Formula  Symmetry  Case  Functional  V/N [Å^3/atom]  experiment
Co3Pd  R-3m  -  GGA-PBEsol  11.6  -
Y2GeHfO7  Cm  -  MACE-MPA-0 (machine-learned potential)  15.5  -
Bi2Sn4Cu5Au  Cm  biaxially strained by -1.5% in the (001) plane  PET-OMAD-S (machine-learned potential)  19.5  -
AlYO3  Imma  -  GGA-PBEsol  10.1  AlYO3 (P63/mmc): volume 12.34 Å³/atom (diffraction)
TaHfCN  Pmm2  -  GGA-PBEsol  11.5  -
Cs2S3  Cmc21  -  PET-OMat-S (machine-learned potential)  37.0  volume 34.21 Å³/atom (diffraction)
Fe3OsB4  Pm  biaxially strained by +2% in the (001) plane  GGA-PBE  8.7  -
Mo2NbZr  P2/m  -  SevenNet-l3i5 (machine-learned potential)  17.8  -
BiSbSeTe2  R3m  -  PET-MAD-S 1.6+D3(BJ) (machine-learned potential)  31.7  -
FeAl3Co4  P4/mmm  biaxially strained by +3% in the (100) plane  MACE-MPA-0 (machine-learned potential)  12.1  -
WTa  Cmmm  biaxially strained by +2.4% in the (001) plane  rev-vdW-DF2  17.2  -
Ti2Se2STe  P3m1  -  PBE+D3(BJ)  21.5  -